When zinc tin trioxide (ZnSnO<sub>3</sub>) in #12 (+0.75% shear, axes [100] and [010]) is calculated with PBE (remark: doubtful), the reciprocal of the direction-averaged inverse hole effective mass is 3.040 mₑ.
We ran rigid-ion Morse (force field) on Sn<sub>2</sub>GeSiO<sub>8</sub> in #65 (-1% [010] uniaxial strain) and found that its cell volume per atom is 10 Å³/atom.
When TiMoN in I-4m2 (+1.6% biaxial strain in the (001) plane) is calculated with LDA, the electronic density of states near the Fermi level (within about 0.2 eV) is 0.576 states/eV per atom.
We ran optB88-vdW on an atomically thin sheet of CrTaSe<sub>4</sub> and found that its vacuum work function is 5.4 eV.
We ran r2SCAN on hexagonal YAlO3 in P63/mmc and found that its theoretical band gap is 4.4 eV.
We ran revTPSS on WMoN<sub>2</sub> in #25 and found that its enthalpy of formation is -0.2 eV atom⁻¹.
We ran PBEsol on TiTaGeSi<sub>3</sub> in #5 (P = 3 GPa) and found that its theoretical band gap is 0.0 eV.
When ZrRuC in #189 is calculated with BLYP, the electronic density of states near the Fermi level (within about 0.2 eV) is 0.491 states/eV per atom.
We ran PBEsol on VNb2CN2 in P3m1 (on the lattice of VW2CN2) and found that its theoretical band gap is 0.0 eV.
We ran PBEsol on K3TaO8 in I-42m (+0.75% biaxial strain in the (001) plane) and found that its lowest zone-centre optic mode frequency (negative when imaginary) is 27.83 1/cm, its mean clamped-ion dielectric constant is 2.734, its directionally averaged long-wavelength refractive index is 1.653 and its refractive index difference n<sub>e</sub> − n<sub>o</sub> is 0.010.
We ran rSCAN on Pt2NiIn in C2/m (remark: doubtful: it includes the strain energy of another functional's geometry) and found that its enthalpy of formation is -0.2 eV atom⁻¹.
We ran LDA on platinum ditelluride (PtTe<sub>2</sub>) in #164 and found that its electronic density of states near the Fermi level (within about 0.2 eV) is 0.422 states/eV per atom, its G<sub>VRH</sub> is 36.84 GPa, its E<sub>VRH</sub> is 94.54 GPa, its C<sub>11</sub> is 156.8 GPa, its C<sub>12</sub> is 58.09 GPa and its C<sub>13</sub> is 50.17 GPa.
We ran PBE on FeNiTi<sub>2</sub>O<sub>6</sub> in #146 (+1% equibiaxial strain in (0001)) and found that its maximum atom-resolved spin moment is 3.664 μ_B, its strain energy is 1.960 meV/atom and its average in-plane stress (tensile positive) is 3.405 GPa.
We ran LDA on ferroelectric lithium metaniobate (-1% equibiaxial strain in (10-10)) and found that its cell volume per atom is 10 Å³/atom. Measurements on unstrained LiNbO3 (R3c) find a volume of 10.55 Å³/atom (diffraction).
We ran PBEsol on Ag<sub>3</sub>Au<sub>5</sub> in #139 (-1% equibiaxial strain in (110)) and found that its lattice parameter along the a axis is 5.746 Å, its c-axis length is 8.116 Å, its ρ is 16.22 g/cm³, its nearest-neighbor distance averaged over all atoms is 2.853 Å, its d<sub>min</sub>(Au–first shell) is 2.853 Å and its maximum first-shell Au–neighbour separation r<sub>max</sub> is 2.890 Å.
When Al<sub>4</sub>P<sub>3</sub>N in #215 is calculated with LDA, the cell volume per atom is 17 Å³/atom.
When half-Heusler ErNiSb in #216 (-1.5% equibiaxial strain in (001)) is calculated with r2SCAN (remark: doubtful), the electronic density of states near the Fermi level (within about 0.2 eV) is 0.298 states/eV per atom and the spin polarization near E<sub>F</sub> is -81.05 %.
We ran MACE-MPA-0 (machine-learned potential) on FeCoSi4 in R-3m (-1.2% biaxial strain in the (0001) plane) and found that its strain energy is 3.295 meV/atom and its average in-plane stress (tensile positive) is -3.358 GPa.
When Mo<sub>2</sub>Si<sub>5</sub>C<sub>7</sub> in #160 (+2% equibiaxial strain in (0001)) is calculated with PBEsol, the lattice parameter along the a axis is 3.153 Å, the c-axis length is 55.08 Å, the ρ is 4.373 g/cm³, the nearest-neighbor distance averaged over all atoms is 1.923 Å, the d<sub>min</sub>(Si–first shell) is 1.889 Å and the maximum first-shell Si–neighbour separation r<sub>max</sub> is 1.920 Å.
When ScZnInO<sub>4</sub> in #160 is calculated with PET-OMAD-S (machine-learned potential), the cell volume per atom is 13 Å³/atom.
We ran rev-vdW-DF2 on BiMnSe<sub>3</sub> in #12 and found that its maximum atom-resolved spin moment is 2.792 μ_B.
When Fe<sub>3</sub>Ni<sub>3</sub>Si<sub>2</sub> in #47 is calculated with PBE, the net magnetization is 0.8 Bohr magnetons per atom.
We ran PBEsol on Cu<sub>5</sub>FeSe<sub>6</sub> in #156 (-3% equibiaxial strain in (0001)) and found that its cell volume per atom is 18 Å³/atom.
When TaWMo<sub>2</sub>Si<sub>8</sub> in #119 is calculated with PET-OMAD-S (machine-learned potential) (remark: without LO-TO splitting), the maximum zone-center phonon frequency (no LO-TO splitting) is 409 1/cm.